At the GGA-PBEsol level, orthorhombic C3Si [Pmma] ((001)-plane biaxial strain: +4.5%) shows a V/N of 8.5 Å³/atom.
According to GGA-PBEsol, m-HfO2 has a calculated minimum vertical band gap of 4.039 eV. In experiments on it, the smallest direct gap is 5.61 eV (monoclinic, powder, 300 K, diffuse reflectance).
At the MS2 level, tetragonal Ag3Ni [P4/nmm] (remark: doubtful: it includes the strain energy of another functional's geometry) shows a heat of formation of 0.09 eV/atom.
According to AM05, trigonal AlO3Sn [P-31m] (remark: doubtful: it includes the strain energy of another functional's geometry) has a heat of formation of -2.12 eV/atom.
At the TASK level, Al2ClBr5 [Pm] shows a calculated E_gap of 6.39 eV.
According to GGA-PBEsol, ThSi2-type PuSi2 (remark: not the ground state) has a V/N of 18.1 Å³/atom. In the lab, it shows a volume of 17.99 Å³/atom (diffraction).
At the SevenNet-l3i5+D3(BJ) (machine-learned potential) level, trigonal InSiTe3 [P-31m] ((0001)-plane biaxial strain: +1%) shows an energy relative to the unstrained structure of 1.385 meV per atom and an average of the two in-plane principal stresses (tension taken as positive) of 0.715 GPa.
At the GGA-PBEsol level, hexagonal CoCuNb [P63/mmc] (remark: doubtful: the cell is unstable against strain in DFT) shows an elastic stiffness coefficient c11 of 219.7 GPa, an elastic stiffness coefficient c12 of 263.2 GPa, an elastic stiffness coefficient c13 of 153.3 GPa, an elastic stiffness coefficient c33 of 322.8 GPa and an elastic stiffness coefficient c44 of 40.96 GPa.